Calculated properties

| Crystal | Space group | System | Theory | Remark | Result | observed |
|---|---|---|---|---|---|---|
| LaCoGe$_{3}$ | I4mm, #107 | - | r2SCAN | - | DOS within ~0.2 eV of E$_{F}$ 0.355 states/eV per atom; polarization-averaged intraband plasma energy 3.510 eV; in-plane Drude plasma frequency 3.415 eV; bare c-axis plasma frequency ω$_{p}$,c 3.691 eV; ρ$_{0λ}$ averaged over transport directions 20.77 10⁻¹⁶ Ω m²; (ρλ)_ab 23.04 10⁻¹⁶ Ω m² | - |
| K2Te5 | C2/m | - | PET-OMAD-S (machine-learned potential) | without LO-TO splitting | ω$_{max}$(Γ) 134 cm⁻¹ | - |
| SrMgS$_{2}$O$_{8}$ | R$\bar{3}$, #148 | -1.5% isotropic strain within the (0001) plane | PBEsol | without LO-TO splitting | ω$_{max}$(Γ) 1155 cm⁻¹ | - |
| CuInZrSe$_{3}$ | P2$_{1}$/m, #11 | - | PET-OMat-S (machine-learned potential) | - | arithmetic mean of the Voigt and Reuss shear moduli 18.61 GPa; Young's modulus (Voigt–Reuss–Hill average) 46.86 GPa; Poisson's ratio (Hill) 0.259; speed of sound (longitudinal, polycrystalline) 3.188 km/s; aggregate shear-wave velocity V$_{S}$ 1.818 km/s; θ$_{D}$^el 206.0 K | - |
| RuPtAl$_{2}$ | P4/mmm, #123 | - | PET-MAD-S 1.6 (machine-learned potential) | - | ΔH$_{f}$ -1.0 eV per atom | - |
| VGaCo2 | P4/mmm | - | LDA | doubtful | ΔH$_{f}$ -0.2 eV per atom | VGaCo2 (Fm-3m): formation enthalpy -113.6 kJ/mol (powder, 298 K, high-temperature direct synthesis calorimetry) |
| HfTi$_{4}$ZrN$_{6}$ | P4/mmm, #123 | - | PBEsol | - | c$_{33}$ 583.9 GPa; c$_{44}$ 144.5 GPa; Poisson's ratio (Hill) 0.233; speed of sound (longitudinal, polycrystalline) 8.392 km/s; aggregate shear-wave velocity V$_{S}$ 4.953 km/s; θ$_{D}$^el 753.3 K | - |
| Sr$_{2}$CuPdCl$_{8}$ | Fmmm, #69 | - | HSEsol | not the ground state | speed of sound (longitudinal, polycrystalline) 4.103 km/s; aggregate shear-wave velocity V$_{S}$ 2.022 km/s; θ$_{D}$^el 233.0 K | - |
| CdI2-type SiS2 | P-3m1 | +2.25% uniaxial strain along [11-20], other dimensions held | PBEsol+D3 | - | lowest q = 0 optical phonon frequency ν$_{opt}$ (minus sign if imaginary) 232.0 cm⁻¹ | - |
| stannite Cu2CdSiTe4 | I-42m | +1.5% biaxial strain in the (001) plane | HSE06 | without LO-TO splitting | ω$_{max}$(Γ) 361 cm⁻¹ | - |
| SrMnAs | P4/nmm | - | rVV10 | not the ground state | DOS within ~0.2 eV of E$_{F}$ 0.658 states/eV per atom; spin polarisation of the electronic states near the Fermi level -40.83 %; arithmetic mean of the Voigt and Reuss shear moduli 24.45 GPa; Young's modulus (Voigt–Reuss–Hill average) 60.72 GPa; c$_{11}$ 95.65 GPa; c$_{12}$ 33.85 GPa | - |
| B$_{5}$N$_{3}$PAs | Imm2, #44 | - | GW (G0W0 from HSE06) | - | calculated direct gap E$_{g}$,dir 1.607 eV | - |
| KGeSb | P3m1, #156 | - | HSE06 | - | V/N 32 Å^3/atom | - |
| SnSiGe$_{2}$ | Pmm2, #25 | at a pressure of 4.5 GPa | PET-OMat-S (machine-learned potential) | - | V/N 24 Å^3/atom | - |
| manganese monogermanide | P2$_{1}$3, #198 | at a pressure of 15 GPa | PBEsol | - | V/N 12 Å^3/atom | - |
| Rb4OBrI | I4mm | - | r2SCAN | - | electron effective mass m* 0.38 m_0 | - |